Computed values

PPdSr (P6$_{3}$/mmc) / PBEsol (remark: without LO-TO splitting) / ω$_{max}$(Γ): 317 1/cm
BaFGeSc (P4/nmm) / r2SCAN (remark: without LO-TO splitting) / ω$_{max}$(Γ): 253 1/cm
AlAs$_{2}$GaIn$_{2}$Sb$_{2}$ (Pm) / PBEsol (remark: without LO-TO splitting) / ω$_{max}$(Γ): 326 1/cm
Mo$_{3}$S$_{6}$Te$_{2}$W (P3m1) / rVV10 (remark: without LO-TO splitting) / ω$_{max}$(Γ): 430 1/cm
Pb4CGe3 (P-4m2), -1.5% biaxial strain in the (001) plane / PBEsol (remark: without LO-TO splitting) / ω$_{max}$(Γ): 385 1/cm
TiMnRhPb (F-43m) / PBEsol (remark: without LO-TO splitting) / ω$_{max}$(Γ): 220 1/cm
Ba$_{2}$Bi$_{3}$PZn$_{4}$ (C222), biaxial ε$_{∥}$ = +3%, (001) plane / PBEsol (remark: without LO-TO splitting) / ω$_{max}$(Γ): 188 1/cm
Sr2OI2 (Ibam) / r2SCAN (remark: without LO-TO splitting) / ω$_{max}$(Γ): 451 1/cm
InSnS3 (P-31m) / rVV10 (remark: without LO-TO splitting) / ω$_{max}$(Γ): 316 1/cm
InN (F$\bar{4}$3m), at p = 5 GPa / GFN1-xTB (tight binding) (remark: without LO-TO splitting) / ω$_{max}$(Γ): 453 1/cm [measured: InN (F-43m): highest zone-centre phonon 457 cm⁻¹ (film, Raman scattering)]
Zn3BiI3 (Pm) / r2SCAN+D3(BJ)-ATM (remark: without LO-TO splitting) / ω$_{max}$(Γ): 218 1/cm
CaCd2ZnSe4 (R3m), at 1 GPa / r2SCAN (remark: without LO-TO splitting) / ω$_{max}$(Γ): 264 1/cm